Calculated properties

Formula & Space group & Case & Theory & Volume [A^3/atom] & measured \\
\hline
Sn$_{2}$PbBaO$_{6}$ & Pmm2 & at 16 GPa & CHGNet 0.3.0 (machine-learned potential) & 13.2 & - \\
CrWSiN & Pmm2 & - & DFT (LDA) & 11.4 & - \\
NaI & Fm-3m & - & RPBE & 37.3 & volume = 33.90 Å³/atom (diffraction) \\
InGa6AlN8 & Pm & -1% biaxial strain in the (010) plane & PET-OMat-S (machine-learned potential) & 11.9 & - \\
Ti$_{3}$HfO$_{8}$ & Cmmm & +0.5% biaxial strain in the (001) plane & SevenNet-l3i5 (machine-learned potential) & 11.3 & - \\
MnNiSrAs$_{2}$ & I$\bar{4}$m2 & - & DFT-PBEsol & 18.6 & - \\
In2GaNAs2 & P3m1 & - & DFT-PBE & 23.4 & - \\
GeBi$_{2}$Te$_{4}$ & R$\bar{3}$m & - & rVV10 & 33.9 & volume = 29.61 Å³/atom (diffraction) \\
AlRu$_{4}$NbTi$_{2}$ & R$\bar{3}$m & +0.8% biaxial strain in the (11-20) plane & PET-OMat-S (machine-learned potential) & 14.9 & - \\
NbW & Pm-3m & - & DFT-PBE & 17.0 & - \\
aluminum niobate & P$\bar{4}$2$_{1}$m & - & DFT-PBEsol & 10.5 & - \\
Tl3PBr6 & Fm-3m & at 1 GPa & DFT-PBE & 34.3 & - \\